TiWN2 [R-3m] was studied in GGA-PBEsol, where its theoretical E_g equals 0.00 eV.

monoclinic Ga₄P₃As [Cm, No. 8] (+3% [010] uniaxial strain) was studied in GFN1-xTB (tight binding), where its total energy per atom referenced to zero strain equals 5.669 meV/atom and its uniaxial stress σ (positive in tension) equals 2.623 GPa.

MnP-type nickel germanide (-0.8% [100] uniaxial strain) was studied in CHGNet 0.3.0 (machine-learned potential), where its atomic volume equals 13.7 A^3/atom. As measured, unstrained NiGe (Pnma) has a volume of 13.40 Å³/atom (diffraction).

A sheet of Sc4COCl4 was studied in GGA-PBE, where its electron work function equals 4.30 eV.